DFT results

| Formula | Symmetry | Case | experiment | Theory | Average volume per atom [A^3/atom] |
|---|---|---|---|---|---|
| InAlPAs | Pmm2 | -0.5% biaxial strain in the (001) plane | - | PET-OMAD-S (machine-learned potential) | 23.9 |
| antifluorite dimagnesium stannide | - | - | volume 25.80 Å³/atom (diffraction) | GGA-PBEsol | 25.6 |